Volume, by material and method

Ca3Pd4Bi8 (Pbam). Calculations give 25.47 Å³/atom with revTPSS and 25.71 Å³/atom with r²SCAN+rVV10. Measurements give 25.50 Å³/atom (diffraction).

NaBaZr2F11 (I41/a). Calculations give 13.32 Å³/atom with DFT (r2SCAN). Measurements give 13.30 Å³/atom (293 K, diffraction).

Li7Pb2 (P-3m1). Calculations give 18.67 Å³/atom with DFT (PBE) and 18.46 Å³/atom with DFT (r2SCAN). Experiment gives 18.66 Å³/atom (diffraction).

Bi5O7Br (Cmce). Calculations give 18.71 Å³/atom with r²SCAN+rVV10. Measurements give 18.86 Å³/atom (293 K, diffraction).

ZrPdSn (F-43m). Calculations give 21.08 Å³/atom with MS2, 21.41 Å³/atom with DFT (r2SCAN), 20.92 Å³/atom with SCAN0, 20.93 Å³/atom with DFT (PBEsol), 21.75 Å³/atom with DFT (PBE), 21.73 Å³/atom with PET-OMat-S (machine-learned potential), 21.22 Å³/atom with hybrid DFT (HSE06) and 20.33 Å³/atom with DFT-LDA. Experiment gives 21.05 Å³/atom (diffraction).

HfVF6 (Fm-3m). Calculations give 16.76 Å³/atom with DFT (r2SCAN), 16.48 Å³/atom with DFT (PBEsol), 16.61 Å³/atom with r²SCAN+rVV10, 16.96 Å³/atom with PBE0, 17.46 Å³/atom with PET-OMat-S (machine-learned potential), 15.69 Å³/atom with DFT-LDA, 16.97 Å³/atom with hybrid DFT (HSE06) and 17.17 Å³/atom with DFT (PBE). Experiment gives 16.25 Å³/atom (diffraction).

orcelite (Ni5As2). Calculations give 11.67 Å³/atom with DFT (r2SCAN). Experiment gives 12.02 Å³/atom (diffraction).

K2Fe2O(BO3)2 (P321). Calculations give 14.66 Å³/atom with r²SCAN+U, 14.58 Å³/atom with DFT (r2SCAN) and 14.36 Å³/atom with r²SCAN+U+rVV10. In the lab it is 14.46 Å³/atom (93 K, diffraction).